Computed values

Compound & Space group & System & Method & Remark & Result & expt. \\
\hline
Al$_5$VTiSi & P4/mmm, #123 & - & DFT-r2SCAN & - & V/N 15 Å³/atom & - \\
GaY$_2$LaO$_6$ & P2$_1$, #4 & - & DFT-r2SCAN & - & calculated E$_{gap}$ 4.1 eV & - \\
GdRhO3 & Cmcm & - & DFT-r2SCAN & - & modulus of rigidity (G) 93.3 GPa; Young's modulus of elasticity 244 GPa & - \\
tetragonal barium erbium niobate & I4/m, #87 & - & DFT-PBE & - & V/N 15 Å³/atom & - \\
spinel Ni$_2$MgO$_4$ & - & - & DFT-r2SCAN & - & maximum local magnetic moment 0.96 μB; saturation magnetization 0.34 T; unsigned degree of spin polarisation at E$_F$ 100 %; magnetic energy difference ΔE = E$_{other}$ − E$_{FM}$ (lowest-energy other order) 12 meV per magnetic atom & - \\
Ga$_2$HgZrLu & P4/mbm, #127 & nonmagnetic calculation & DFT-r2SCAN & - & formation enthalpy -0.5 eV atom⁻¹ & - \\
η-trimanganese dinitride & - & - & DFT-r2SCAN & - & maximum local magnetic moment 3.39 μB; saturation magnetization 0.00 T; unsigned degree of spin polarisation at E$_F$ 0.0 %; magnetic energy difference ΔE = E$_{other}$ − E$_{FM}$ (lowest-energy other order) -263 meV per magnetic atom & ordered moment 3.4 μB (for Mn, 11 K, neutron powder diffraction) \\
NiMoP & Pnma, #62 & - & DFT-r2SCAN & - & volumetric mass density 8.46 g/cm³; signed distance to the hull of all other phases (positive above) 33 meV atom⁻¹; cohesive energy (E$_{coh}$) 5.10 eV atom⁻¹; total DOS at the Fermi energy 0.70 per eV per atom & NiMoP (ordered Fe2P (C22) type, P-62m): density 8.26 g/cm³ (measured density) \\
SnLi$_8$ & I4/mmm, #139 & - & DFT-r2SCAN & - & volumetric mass density 1.65 g/cm³; cohesive energy (E$_{coh}$) 1.94 eV atom⁻¹; total DOS at the Fermi energy 0.30 per eV per atom & - \\
MnSr$_3$AsF$_5$ & R3m, #160 & - & r2SCAN+U & - & net magnetization after relaxing the spin orientations 0.00 T; energy gain of the most stable spin configuration, collinear or otherwise, over ferromagnetic alignment 96 meV per magnetic atom & - \\
BeCs$_2$SiO$_4$ & Imm2, #44 & - & DFT-HSE06 & - & calculated E$_{gap}$ 6.3 eV & - \\
TiMg$_2$Y$_3$S$_8$ & R$\bar{3}$m, #166 & - & DFT-r2SCAN & the magnetic order is undecided & magnetic moment per atom 0.1 Bohr magnetons per atom & - \\
potassium iron disulfide (KFeS$_2$) & P2$_1$/c, #14 & - & DFT-r2SCAN & - & volumetric mass density 2.60 g/cm³; signed distance to the hull of all other phases (positive above) 16 meV atom⁻¹; cohesive energy (E$_{coh}$) 3.88 eV atom⁻¹ & KFeS2 (C2/c): density 2.56 g/cm³ \\
yttrium polyphosphate (YP$_3$O$_9$) & Cc, #9 & - & r2SCAN0 & - & formation enthalpy -2.8 eV atom⁻¹ & - \\
InAuCs$_2$Cl$_6$ & Fm$\bar{3}$m, #225 & - & r2SCAN+rVV10 & - & volumetric mass density 4.63 g/cm³; signed distance to the hull of all other phases (positive above) 93 meV atom⁻¹; cohesive energy (E$_{coh}$) 3.19 eV atom⁻¹ & - \\
FeV2SbO8 & Cmmm & transition: Néel & r2SCAN+U fit to orders, Monte Carlo & - & T_N from exchange constants fitted to spin-configuration energies 140 K & - \\
V2(PO4)N & Fdd2 & - & r2SCAN+rVV10 & - & calculated E$_{gap}$ 0.8 eV & - \\
Sn$_2$ZnYb$_2$Li & P$\bar{6}$m2, #187 & - & DFT-r2SCAN & - & magnetic moment per atom 0.0 Bohr magnetons per atom & - \\
PdV$_4$P$_5$ & P6$_3$/mmc, #194 & - & DFT-r2SCAN & - & modulus of rigidity (G) 89.9 GPa; Young's modulus of elasticity 220 GPa & - \\
niobium oxide trifluoride (NbOF$_3$) & Cmcm, #63 & - & r2SCAN+rVV10 & - & formation enthalpy -3.3 eV atom⁻¹ & - \\
O3-sodium chromium oxide & R$\bar{3}$m, #166 & - & DFT-PBE & - & calculated minimum vertical gap between the valence and conduction bands 1.91 eV & - \\
TcRe$_2$O$_8$Cl$_2$ & P$\bar{1}$, #2 & - & r2SCAN+rVV10 & - & maximum local magnetic moment 1.57 μB; saturation magnetization 0.00 T; magnetic energy difference ΔE = E$_{other}$ − E$_{FM}$ (lowest-energy other order) -17.7 meV per magnetic atom & - \\
PtBaF$_4$ & I4/mcm, #140 & - & GW (G₀W₀@HSE06) & - & calculated E$_{gap}$ 6.7 eV & - \\
Mn2HfMoO6 & R3 & - & r2SCAN+U & - & V/N 12 Å³/atom & - \\